Simulation summary

| Compound | Symmetry | System | measured | Theory | Remark | Mean atomic volume [A^3/atom] |
|---|---|---|---|---|---|---|
| ZnInGaSe3Te | P1 | -2.4% uniaxial strain along [100] | - | PBEsol | - | 26.6 |
| murdochite-type MnMg6O8 | - | -1% axial strain in the [001] direction | - | PET-OMat-S (machine-learned potential) | - | 10.1 |
| monoclinic BiInHg2Sr | C2/m, No. 12 | - | - | MACE-MPA-0 (machine-learned potential) | - | 30.5 |
| Sc4SnSbTe2 | P2/m | - | - | HSE06 | - | 25.4 |
| tetragonal Mn2PdFeN | P4/mmm, No. 123 | - | - | LDA | doubtful | 10.5 |
| orthorhombic Cd3MgSe3Te | Pmm2, No. 25 | -1% (001) biaxial strain | - | r2SCAN | - | 23.5 |
| tetragonal Co4Fe3Si | I41/amd, No. 141 | - | - | PBEsol | - | 10.8 |
| tetragonal Pb2Ba2Sb2O | I4/mmm, No. 139 | - | - | PBEsol | - | 31.0 |
| trigonal Al4P2AsSb | P3m1, No. 156 | - | - | PBEsol | - | 23.1 |
| PdNi2B | Cmcm | - | - | r2SCAN | - | 10.3 |
| tetragonal Ga2Al4IrCe | P4/mmm, No. 123 | at 1.5 GPa | - | r2SCAN | - | 18.0 |
| tetragonal Pd6TaMg | P4/mmm, No. 123 | - | - | BLYP | - | 16.5 |
| Ta2Ag2C | R-3m | - | - | r2SCAN | - | 15.5 |
| monoclinic ordered Ta0.2Nb0.8Ru | P2/m, No. 10 | - | - | PET-OMat-S (machine-learned potential) | - | 16.1 |
| monoclinic TaKI6 | C2/m, No. 12 | - | - | rev-vdW-DF2 | - | 41.5 |
| orthorhombic TiSi | Cmmm, No. 65 | - | - | PBEsol | - | 14.1 |
| ZrSi2-type HfGe2 | - | - | volume = 18.03 Å³/atom (diffraction) | CHGNet 0.3.0 (machine-learned potential) | - | 18.2 |
| orthorhombic NiCu3Pd4Mn | Fmm2, No. 42 | - | - | PBEsol | - | 12.9 |
| Ga4AlAs5 | I-4 | +0.5% biaxial strain in the (001) plane | - | MACE-MPA-0 (machine-learned potential) | - | 23.7 |
| SiGe | P3m1 | - | - | PBEsol | - | 21.2 |
| trigonal Mo3CrC2N2 | P3m1, No. 156 | - | - | r2SCAN+rVV10 | - | 9.6 |
| orthorhombic Cd6Se4TeS | C222, No. 21 | - | - | PBEsol | - | 28.5 |
| tetragonal Pt2HfY | P4/mmm, No. 123 | - | - | r2SCAN | - | 19.8 |
| NaRuBi2O6 | R3 | - | - | SevenNet-l3i5 (machine-learned potential) | - | 14.3 |
| rhombohedral Al2ScBaO6 | R-3, No. 148 | - | - | MACE-MPA-0 (machine-learned potential) | - | 15.0 |
| monoclinic Ga2Cu2STe3 | Pc, No. 7 | ordered P1 structure with 42% unlike-atom pairs | - | r2SCAN | - | 24.9 |
| cubic AgPdY2 | Fm-3m, No. 225 | - | - | WC | - | 21.8 |
| NbW3Ni4Ge4 | Pm | +0.75% biaxial strain in the (001) plane | - | SevenNet-l3i5 (machine-learned potential) | - | 14.0 |
| tetragonal W7Ti | P4/mmm, No. 123 | - | - | r2SCAN | - | 15.9 |
| cubic Cu4CoNb | F-43m, No. 216 | +3% (001) biaxial strain | - | SevenNet-l3i5 (machine-learned potential) | - | 13.0 |
| cubic PbW3 | Pm-3n, No. 223 | - | - | SCAN | - | 16.9 |
| monoclinic PtTaS4 | P2/m, No. 10 | at 0.5 GPa | - | r2SCAN+D3(BJ) | - | 19.6 |